ferroelectric LiNbO3, P = 12 GPa
functional: rMS-RPBEl
volume: 10.0 Å³ per atom
experimental value: LiNbO3 (R3c) at ambient pressure: volume = 10.62 Å³/atom (293 K, diffraction)

PbZn2Te3 (space group Imm2)
functional: HSE06 hybrid DFT
computed energy band gap: 1.54 eV